formula & symmetry & case & experiment & theory & remark & computed electronic band gap [eV] \\
\hline
monoclinic Sn$_{3}$VSe$_{8}$ & P2/m, no. 10 & - & - & HSE06+D3(BJ) & doubtful: it relaxed to a cell whose proportions differ from the given one's by over 8% & 0.0 \\
cubic RhAsSe & P2$_{1}$3, no. 198 & - & - & DD-r²SCANH & - & 1.4 \\
tetragonal InNiAu$_{2}$ & I$\bar{4}$m2, no. 119 & - & - & LDA (VWN) & - & 0.0 \\
tetragonal ordered HgS$_{0.8}$Se$_{0.2}$ & I4/mmm, no. 139 & at the lattice parameters of Pb$_{5}$S$_{4}$Se & - & r²SCAN+rVV10 & - & 0.0 \\
Zr4AlB7 & P-6m2 & - & - & HSE06 & - & 0.0 \\
tetragonal Zn$_{4}$HfY & P4/mmm, no. 123 & at the lattice parameters of YHfCu$_{4}$ & - & HSE06 & - & 0.0 \\
trigonal In$_{2}$Mg$_{2}$S$_{3}$Te$_{2}$ & P$\bar{3}$m1, no. 164 & - & - & r²SCAN+D3(BJ) & - & 1.5 \\
ZnAlGaO4 & Imma & - & - & HSE12s & - & 5.5 \\
cubic BiIn$_{4}$Sb$_{3}$ & P$\bar{4}$3m, no. 215 & uniaxially strained by +2.4% along [001] & - & PBEsol & - & 0.0 \\
tetragonal AuZr$_{2}$Sc$_{2}$ & I4/mmm, no. 139 & - & - & revTPSS & - & 0.0 \\
Ru2RhNiAl4 & Pmm2 & -3% uniaxial strain along [100], other dimensions held & - & HSE06 & - & 0.0 \\
Ga3Al2BP6 & P3m1 & - & - & LDA & - & 0.8 \\
cubic ordered Mg$_{0.75}$Hg$_{0.25}$S & P$\bar{4}$3m, no. 215 & under 3 GPa & - & GW (G₀W₀@PBE) & - & 3.4 \\
triclinic W$_{2}$NbTaBC & P1, no. 1 & - & - & PBEsol & - & 0.0 \\
rhombohedral ordered Cd$_{0.75}$Hg$_{0.25}$Te & R3m, no. 160 & - & Cd0.75Hg0.25Te (alloy, F-43m): optical gap = 1.15 eV (film, electrodeposited as x = 0.72, annealed at 300 C with Hg loss, optical absorption) & r²SCAN & - & 0.5 \\
rhombohedral LuH$_{2}$Cl & R$\bar{3}$m, no. 166 & - & - & LDA & - & 1.2 \\
tetragonal ordered Ca$_{3}$Mg$_{0.5}$Cd$_{1.5}$In & I4mm, no. 107 & - & - & optB86b-vdW & - & 0.0 \\
Ag2CdSiS4 & Pmn21 & +1.2% shear strain between [010] and [100] & unstrained Ag2CdSiS4 (Pmn21): band gap = 2.56 eV (powder, diffuse reflectance) & TASK & - & 2.5 \\
cubic ZnAuTiMg & F$\bar{4}$3m, no. 216 & at the lattice parameters of MgZrAuZn & - & MS-PBEl & - & 0.0 \\
hexagonal CuCsTe & P$\bar{6}$m2, no. 187 & - & - & LDA & - & 0.7 \\
tetragonal PtLaMgGe$_{2}$ & I$\bar{4}$m2, no. 119 & - & - & HSE06 & - & 0.0 \\
In2Te5 & I4/m & - & - & HSE12s & - & 1.7 \\
monoclinic RuLa$_{2}$NaO$_{6}$ & C2/m, no. 12 & - & - & LDA & not the ground state; doubtful: the gap is so narrow that the bands may be crossed or inverted & 0.1 \\
tetragonal ordered Sc$_{0.25}$In$_{0.25}$Ga$_{0.5}$N & I$\bar{4}$, no. 82 & at the lattice parameters of YInGa$_{2}$N$_{4}$ & - & GW (G₀W₀@HSE06) & - & 2.9 \\
tetragonal Zn$_{4}$BeSe$_{5}$ & I$\bar{4}$, no. 82 & - & - & MGGAC & - & 3.2 \\
Cd3SbBr2Cl & Pm & - & - & LDA & - & 0.4 \\
orthorhombic Li$_{3}$Cl$_{2}$At & Imm2, no. 44 & -1.2% equibiaxial strain in (001) & - & HSE06 & - & 4.1 \\
tetragonal In$_{2}$Cu$_{3}$PdZr$_{2}$ & P$\bar{4}$m2, no. 115 & - & - & LDA & - & 0.0 \\
tetragonal Ni$_{2}$TiB$_{2}$ & I4/mmm, no. 139 & - & - & HSE06 & - & 0.0 \\
rhombohedral Ga$_{7}$NP$_{3}$As$_{3}$ & R3m, no. 160 & - & - & MVS & - & 0.0 \\
tetragonal ZnCu$_{2}$Cl$_{4}$ & I$\bar{4}$2m, no. 121 & - & - & optB88-vdW & - & 0.9 \\
rhombohedral ordered ZnS$_{0.5}$Te$_{0.5}$ & R3m, no. 160 & +2% equibiaxial strain in (10$\bar{1}$0) & unstrained ZnS0.5Te0.5 (alloy): band gap = 2.36 eV & PBEsol & doubtful: the gap is so narrow that the bands may be crossed or inverted & 0.1 \\